First-principles data

[r2SCAN with spin–orbit coupling] montroydite (HgO): σ_aa/τ at zero doping and T = 900 K = 0.0028 ×10¹⁸ per Ω m s, σ_bb/τ at zero doping and T = 900 K = 0.0019 ×10¹⁸ per Ω m s, c-axis electrical conductivity per relaxation time σ/τ of the undoped material at 900 K = 0.00097 ×10¹⁸ per Ω m s
[DFT-r2SCAN] Al3O3(PO4) (R3m) (remark: signs depend on the cell's orientation): EO coefficient r22 = 0.97 pm/V, EO coefficient r13 = 0.69 pm/V, EO coefficient r51 = 0.48 pm/V, EO coefficient r33 = -0.31 pm/V
[r2SCAN+U] Ba6Ni5O15 (R32) (remark: without LO-TO splitting): highest-frequency Γ mode without LO–TO splitting = 653 1/cm
[DFT-r2SCAN] hexagonal GaScS2 (P63/mmc) (remark: has imaginary modes; without LO-TO splitting): highest-frequency Γ mode without LO–TO splitting = 367 1/cm
[DFT-r2SCAN] triclinic Ca2Mg(PO4)2·2H2O (P-1): volume per atom = 9.7 Å³/atom [observed: volume 9.77 Å³/atom (diffraction)]
[DFT-r2SCAN] cubic Al12Mn (Im-3): 1D u_rms(Mn) at 0 K = 0.039 Å, 1D u_rms(Al) at 0 K = 0.054 Å
[r2SCAN+rVV10] tetragonal PdK2Cl4 (P4/mmm): avg. on-site spring constant k of K = 33 N/m, avg. on-site spring constant k of Pd = 227 N/m, avg. on-site spring constant k of Cl = 80 N/m
[DFT-r2SCAN] orthorhombic PtCa2O4 (Pbam), T/K = 600: 50% quantile of the κ_L-weighted phonon frequency distribution for a 100 nm grain size = 115 1/cm, 90% quantile of the κ_L-weighted phonon frequency distribution for a 100 nm grain size = 315 1/cm
[DFT-r2SCAN] trigonal VSrSeO6 (P-31c), T/K = 600: third- to second-order force ratio F_3/F_2 in percent at classical thermal displacements = 19, Γ_4ph as a percentage of Γ_total for heat-carrying phonons = 7, wave-like tunneling share of κ_L in percent = 26
[HSE06 with spin–orbit coupling] monoclinic ordered Bi2Te2.5S0.5 (Cm): intrinsic Seebeck coefficient along the direction of highest electrical conductivity at room temperature = -27 uV/K, intrinsic Seebeck coefficient along the direction of highest electrical conductivity at 600 K = -24 uV/K, intrinsic Seebeck coefficient along the direction of highest electrical conductivity at 900 K = -23 uV/K, 300 K undoped thermopower along the axis of second-highest σ = -31 uV/K, 600 K undoped thermopower along the axis of second-highest σ = -42 uV/K, 900 K undoped thermopower along the axis of second-highest σ = -42 uV/K
[DFT-r2SCAN] cubic GaSc3C (Pm-3m): avg. on-site spring constant k of Sc = 146 N/m, avg. on-site spring constant k of Ga = 64 N/m, avg. on-site spring constant k of C = 200 N/m
[r2SCAN+U] CoCrO4 (Cmcm): u_rms(Co) along a at 298 K = 0.077 Å, rms displacement of Co along the b axis at 298 K = 0.081 Å, Co c-axis RMS displacement at 298 K = 0.076 Å, u_rms(Cr) along a at 298 K = 0.064 Å, rms displacement of Cr along the b axis at 298 K = 0.070 Å, Cr c-axis RMS displacement at 298 K = 0.077 Å